Calculated properties

hexagonal CuTi (P-6m2, hexagonal); vdW-DF-cx; enthalpy of formation: 0.10 eV/atom [experiment: CuTi (P4/nmm): formation enthalpy = -19.2 kJ/mol, or -0.0995 eV/atom (powder, high-temperature calorimetry)]
trigonal AlGa2P3 (P3m1, trigonal); GFN1-xTB (tight binding); cell volume per atom: 22.1 Å³/atom
PtSTe (Cm); PET-OMat-S (machine-learned potential); enthalpy of formation: -0.23 eV/atom
monoclinic ordered In0.5Ga1.5O3 (Cm, monoclinic), biaxially strained by +3% in the (001) plane; DFT-PBE; distance from gallium to the furthest atom in its first coordination sphere: 2.194 Å; (001) out-of-plane strain: -1.657 %
Zn3SeTe2 (Imm2); DFT-PBEsol; density: 5.643 g/cc; mean distance to the closest neighbouring atom: 2.508 Å; unit-cell edge length a: 4.198 Å; cell parameter along the b axis: 12.58 Å; c lattice constant: 5.910 Å; ⟨d⟩ from the Zn site to its 4 NNs: 2.568 Å
cubic InPt3 (Pm-3m, cubic), using the Pt3Ag cell parameters; DFT (LDA); mean distance to the closest neighbouring atom: 2.771 Å; ⟨d⟩ from the In site to its 12 NNs: 2.771 Å
LaI2, sheet; DFT-PBE; electronic DOS in a window of about ±0.2 eV centered on the Fermi energy: 0.329 states/eV per atom
brezinaite (Cr3S4) (C2/m); DFT-PBEsol (remark: not the ground state; doubtful: it includes the strain energy of another functional's geometry); enthalpy of formation: -0.64 eV/atom [experiment: formation enthalpy = -599.2 kJ/mol, or -0.8872 eV/atom (brezinaite, 298.15 K)]
rhombohedral CrNaSe2 (R-3m, rhombohedral); DFT (LDA); largest single-site spin moment (m_max): 2.879 Bohr magnetons [experiment: ordered moment = 2.3 μB (for Cr, neutron diffraction)]
delta-TiH2 (Fm-3m), at 1.5 GPa; BLYP; cell volume per atom: 7.4 Å³/atom [experiment: TiH2 (Fm-3m) at ambient pressure: volume = 7.42 Å³/atom (diffraction)]
pyrochlore Ti2Lu2O7 (Fd-3m, cubic), biaxially strained by -2% in the (001) plane; DFT-PBEsol; density: 7.801 g/cc; mean distance to the closest neighbouring atom: 1.982 Å; shortest Lu–neighbor distance in the first coordination shell: 2.129 Å; distance from lutetium to the furthest atom in its first coordination sphere: 2.382 Å; (001) out-of-plane strain: 1.358 % [experiment: unstrained Ti2Lu2O7 (Fd-3m): density = 7290 kg/m³]
orthorhombic ordered TiGe0.5Si1.5 (C222, orthorhombic); MACE-MPA-0 (machine-learned potential); cell volume per atom: 14.5 Å³/atom
hexagonal SnO2 (P6_3/mmc, hexagonal); DFT-PBEsol; cell volume per atom: 28.8 Å³/atom [experiment: SnO2 (P42/mnm): volume = 11.91 Å³/atom (diffraction)]
monoclinic VNaS2 (C2/m, monoclinic); DFT-r2SCAN (remark: doubtful: so small a gap may close between the k-points); calculated energy band gap: 0.05 eV
orthorhombic NiZrSi2 (Pmn2_1, orthorhombic); DFT-PBEsol; unit-cell edge length a: 3.849 Å; cell parameter along the b axis: 5.644 Å; c lattice constant: 5.177 Å; density: 6.086 g/cc; mean distance to the closest neighbouring atom: 2.443 Å; shortest Zr–neighbor distance in the first coordination shell: 2.691 Å
spherocobaltite (CoCO3); CHGNet 0.3.0 (machine-learned potential) (remark: without LO-TO splitting); maximum zone-center phonon frequency (no LO-TO splitting): 1092 cm⁻¹
cubic LiMgF3 (Pm-3m, cubic); WC; calculated minimum direct band gap: 6.417 eV
orthorhombic TiHfPb2O6 (Amm2, orthorhombic); PBE+U; calculated energy band gap: 2.37 eV
Hf2S3Se (P3m1), +3.38% shear strain between [0001] and [11-20]; MACE-MPA-0+D3(BJ) (machine-learned potential); strain energy: 0.557 meV per atom; shearing stress (τ): 0.244 GPa
cubic SnYb3O (Pm-3m, cubic); r2SCAN+rVV10; enthalpy of formation: -1.84 eV/atom
ZrTe2I2, sheet; r2SCAN+SOC; ionization potential (IP): 5.42 eV
orthorhombic ordered Ta0.25Nb0.75N (Imm2, orthorhombic), biaxially strained by +2.4% in the (001) plane; rSCAN; electronic DOS in a window of about ±0.2 eV centered on the Fermi energy: 0.165 states/eV per atom
tetragonal ordered CdSe0.5Te0.5 (P-4m2, tetragonal), biaxially strained by -0.8% in the (001) plane; PET-OMAD-S+D3(BJ) (machine-learned potential) (remark: without LO-TO splitting); maximum zone-center phonon frequency (no LO-TO splitting): 183 cm⁻¹
BC2As (Pmm2); DFT-PBE (remark: doubtful: it includes the strain energy of another functional's geometry); enthalpy of formation: 0.62 eV/atom
WMoSe3S (P3m1); DFT-PBEsol (remark: doubtful: it includes the strain energy of another functional's geometry); enthalpy of formation: -0.68 eV/atom
trigonal ZnPtGe2 (P-3m1, trigonal), using the PtZnSn2 cell parameters; DFT-PBEsol; electronic DOS in a window of about ±0.2 eV centered on the Fermi energy: 0.482 states/eV per atom; average Fermi velocity: 6.403 10⁵ m/s
tetragonal perovskite TiBaO3; PW91; enthalpy of formation: -3.21 eV/atom [experiment: formation enthalpy = -1659.8 kJ/mol (298 K)]
tetragonal LiO (P4_2/mmc, tetragonal); DFT-PBEsol; cell volume per atom: 10.4 Å³/atom [experiment: LiO (P63/mmc): volume = 8.37 Å³/atom (diffraction)]
rhombohedral GaInNAs (R3m, rhombohedral); SevenNet-l3i5 (machine-learned potential); lowest zone-centre optic mode frequency (negative when imaginary): 66.52 cm⁻¹
KMgNdHg (F-43m); DFT-PBEsol; magnetic moment per atom: 1.03 μB per atom
monoclinic ZrRu3N4 (C2/m, monoclinic); WC (remark: doubtful: it includes the strain energy of another functional's geometry); enthalpy of formation: -0.08 eV/atom
Mg2Si (Fm-3m); MS2 (remark: without LO-TO splitting); maximum zone-center phonon frequency (no LO-TO splitting): 285 cm⁻¹ [experiment: highest zone-centre phonon = 266.9 cm⁻¹ (300 K, infrared-active TO mode)]